Simulation summary

HSE06 predicts that a 2D sheet of Sn2SiGeSe8 (biaxial strain ε∥ = +2.4%) has a computed smallest direct gap of 0.977 eV. PBE predicts that SnSiCO6 (space group P2) has an energy of formation of -1.60 eV per atom. LDA gives CoAg2Al intermetallic (space group P3m1) (under 10 GPa) a volume of 13.4 Å³ per atom. PBE gives YInAlN3 (space group Imm2) a mean electron mass of 0.15 electron masses. PET-OMat-S+D3(BJ) (machine-learned potential) gives Ga3AlAs4 (space group Amm2) (-3% uniaxial strain along [001]) an energy relative to the unstrained cell of 4.292 meV/atom and a uniaxial stress, positive in tension of -1.919 GPa. HSE06@PBE predicts that BaSrHfZrO6 (space group P2/m) (under 8 GPa) has a computed smallest direct gap of 5.390 eV. PET-MAD-S 1.6 (machine-learned potential) predicts that TaCu (space group R-3m) (+0.75% biaxial strain in the (0001) plane) has an energy relative to the unstrained cell of 1.863 meV/atom and a mean in-plane stress, positive in tension of 2.550 GPa. PBEsol predicts that ThPdSn intermetallic (space group F-43m) (using the ThNiSn cell parameters) has a lowest optical phonon at the zone centre (negative if imaginary) of 162.6 cm⁻¹. rVV10 gives Mo2S3Se (space group P3m1) a density of 5.343 g/cm³, a mean distance to the nearest neighbour of 2.473 Å, a lattice constant a of 3.279 Å, a lattice constant c of 12.25 Å and a mean distance from the Mo site to its 6 nearest neighbours of 2.486 Å. PBE gives strontium hafnium tin oxide (Sr2HfSnO6) (space group P4/m) a lattice constant a of 5.762 Å, a lattice constant c of 4.174 Å, a density of 6.812 g/cm³ and a mean distance to the nearest neighbour of 2.193 Å. PBE+D3(BJ) gives a 2D sheet of SnGeO4 (uniaxially strained by +1.6% along a shortest lattice vector) (remark: without LO-TO splitting) a top optical phonon of 575 cm⁻¹. GFN1-xTB (tight binding) gives SiGe (space group Pmma) (+3.6% uniaxial strain along [001]) a computed band gap of 0.00 eV. As measured, Si0.5Ge0.5 (alloy, amorphous) has an optical gap of 1.45 eV (film, hydrogenated a-Si,Ge:H, about 50 at.% Ge, glow discharge, Tauc plot). PBE predicts that FeIr2Ni intermetallic (space group P4/mmm) has a density of 15.89 g/cm³, a mean distance to the nearest neighbour of 2.619 Å, a lattice constant a of 3.805 Å, a lattice constant c of 3.601 Å and a mean distance from the Ir site to its 12 nearest neighbours of 2.643 Å. r2SCAN gives calcium bismuth lead nitride (Ca6BiPbN2) (space group Fm-3m) a density of states within about 0.2 eV of the Fermi level of 0.440 states/eV per atom. PET-OMat-S (machine-learned potential) predicts that Cu4O2SeS (space group P2) has a volume of 14.8 Å³ per atom. optB86b-vdW+U gives cadmium manganese selenide (CdMn3Se4) (space group P3m1) a mean electron mass of 0.09 electron masses. PBE gives InAlPAs (space group P3m1) (-2.4% biaxial strain in the (0001) plane, other dimensions held) a mean distance to the nearest neighbour of 2.461 Å, a shortest distance from P to its first shell of neighbours of 2.419 Å and a longest distance from P to its first shell of neighbours of 2.555 Å. MACE-MPA-0 (machine-learned potential) predicts that HfZrTiSe6 (space group P3m1) has an elastic constant C44 of 20.67 GPa, a Poisson's ratio (Hill average) of 0.299, a longitudinal speed of sound in a polycrystal of 4.491 km/s, a transverse speed of sound in a polycrystal of 2.406 km/s and an elastic Debye temperature of 288.3 K. PBEsol gives cubic perovskite CsCdF3 (space group Pm-3m) a mean electron mass of 0.40 electron masses. PBEsol gives titanium molybdenum nickel silicide (Ti2MoNiSi4) (space group Pm) (strained +4.5% in shear between [010] and [001]) a density of states within about 0.2 eV of the Fermi level of 0.385 states/eV per atom, an energy relative to the unstrained cell of 13.37 meV/atom and a shear stress of 6.840 GPa. WC predicts that nickel zinc gallium antimonide (Ni3Zn3GaSb) (space group Amm2) (under biaxial strain of -1.2% in the (001) plane) has a computed band gap of 0.00 eV. WC+SOC gives a 2D sheet of TiSnSSe3 (uniaxially strained by +2% along a shortest lattice vector) a density of states within about 0.2 eV of the Fermi level of 0.251 states/eV per atom. rigid-ion Morse (force field) gives magnesium zinc oxide (MgZn3O4) (space group I-42m) ((100)-plane biaxial strain: +3%, cell clamped out of plane) an energy relative to the unstrained cell of 17.98 meV/atom and a mean in-plane stress, positive in tension of 7.592 GPa. PBE gives lead hafnium titanium oxide (Pb2HfTiO6) (space group P4mm) a hole mass (harmonic mean over directions) of 0.552 m_e. PET-OMAD-S+D3(BJ) (machine-learned potential) gives scandium indium gallium arsenide (ScIn3Ga2As6) (space group Cm) (remark: without LO-TO splitting) a top optical phonon of 295 cm⁻¹. PBE gives Al2PAs (space group Cm) an energy of formation of -0.56 eV per atom. MACE-MPA-0 (machine-learned potential) predicts that SiAs2O7 (space group P6_3/m) has an energy of formation of -1.70 eV per atom. PET-OMAD-S (machine-learned potential) gives hafnium molybdenum silicide (HfMoSi) (space group Ima2) (remark: without LO-TO splitting) a top optical phonon of 381 cm⁻¹. PBE predicts that rutile VO2 (space group P42/mnm) has a density of states within about 0.2 eV of the Fermi level of 0.512 states/eV per atom, a spin polarisation near the Fermi level of 96.56 % and a largest spin moment on one atom of 0.839 μB. PBEsol predicts that wurtzite zinc monoselenide has a volume of 22.5 Å³ per atom. As measured, it has a volume of 22.39 Å³/atom (diffraction). PET-MAD-S 1.6 (machine-learned potential) predicts that strontium zirconium titanium oxide (Sr2ZrTiO6) (space group Fm-3m) has a volume of 13.0 Å³ per atom. PBE gives WSiC2 (space group P63mc) (-3% biaxial strain in the (0001) plane, other dimensions held) (remark: without LO-TO splitting) a top optical phonon of 845 cm⁻¹.